Calculated properties

Task: estimate the HSE06 result for CuPtNiGa [#129].
Answer: average volume per atom 12.9 Å^3/atom

Task: estimate the HSE12 result for SmNiRuGe2 [I-4m2] (remark: doubtful: the run may have ended in a false, metastable or unconverged electronic or spin state).
Answer: average volume per atom 17.9 Å^3/atom

Task: estimate the SevenNet-0 (machine-learned potential) result for Li2TaBiO6 [#146].
Answer: average volume per atom 11.5 Å^3/atom

Q: What does HSE06 give for Ti2FeRuCo2Al2 [P-4m2]?
A: The average volume per atom is 12.3 Å^3/atom.

Task: estimate the r²SCAN result for Pt2Si3 [#194] (at 8 GPa).
Answer: average volume per atom 15.3 Å^3/atom

Q: What does PBEsol give for NaTaF6 [Fm-3m] (+2% biaxial strain in the (111) plane)?
A: The average volume per atom is 19.0 Å^3/atom.

Measurements on unstrained Mn4N (Pm-3m) find a volume of 11.57 Å³/atom (diffraction).
Task: estimate the HSE06 result for Mn4N [#221] (-1.6% uniaxial strain along [111]) (remark: doubtful).
Answer: average volume per atom 13.4 Å^3/atom

Task: estimate the r²SCAN result for Sc3Ni [#63] (-4.5% biaxial strain in the (001) plane).
Answer: average volume per atom 19.8 Å^3/atom

Task: estimate the PBEsol result for VFe4AlSi2 [#166] (R-3m order with 50% unlike pairs).
Answer: average volume per atom 10.7 Å^3/atom

Task: estimate the PBEsol result for Co4Pd3Ni [#71].
Answer: average volume per atom 12.1 Å^3/atom

Task: estimate the MACE-MPA-0 (machine-learned potential) result for Hf3AuCu2Zn3 [#189] (remark: doubtful: it relaxed to a cell whose proportions differ from the given one's by over 8%).
Answer: average volume per atom 16.8 Å^3/atom

Q: What does r2SCAN+SOC give for YZr3N4 [#194]?
A: The average volume per atom is 12.6 Å^3/atom.

Experimentally, C10H12N2 (Cc) at ambient pressure has a volume of 8.86 Å³/atom (100 K, diffraction).
Task: estimate the r2SCAN+D3(BJ) result for C10H12N2 [#9] (at 1.5 GPa).
Answer: average volume per atom 7.9 Å^3/atom

Task: estimate the PBEsol result for BaSbO3 [#12].
Answer: average volume per atom 15.1 Å^3/atom

Task: estimate the r²SCAN result for CsNa2AsSe4 [#121].
Answer: average volume per atom 32.3 Å^3/atom

Q: What does GFN1-xTB (tight binding) give for SnGe5 [#8] (at 0.5 GPa)?
A: The average volume per atom is 25.3 Å^3/atom.

Task: estimate the r²SCAN result for Mn4Fe5Si3 [#44].
Answer: average volume per atom 12.0 Å^3/atom

Task: estimate the PBEsol result for Ba2PbBr3I3 [#190].
Answer: average volume per atom 34.0 Å^3/atom

Task: estimate the PET-OMAD-S (machine-learned potential) result for Lu3AlO6 [#36].
Answer: average volume per atom 12.4 Å^3/atom

Task: estimate the rev-vdW-DF2 result for CuNCO [#11] (+1.5% biaxial strain in the (001) plane).
Answer: average volume per atom 13.9 Å^3/atom

Task: estimate the rigid-ion Morse (force field) result for ZrSnSi2O8 [#82] (+3% biaxial strain in the (001) plane).
Answer: average volume per atom 10.3 Å^3/atom

Task: estimate the PBEsol result for ordered Mg0.25Zn0.75S0.5Se0.5 [#160].
Answer: average volume per atom 21.6 Å^3/atom

Q: What does LDA give for Bi2SbGaS6 [#160] (at 6 GPa)?
A: The average volume per atom is 20.3 Å^3/atom.

Q: What does HSE06+D3(BJ) give for Na2PdBr6 [#148]?
A: The average volume per atom is 26.0 Å^3/atom.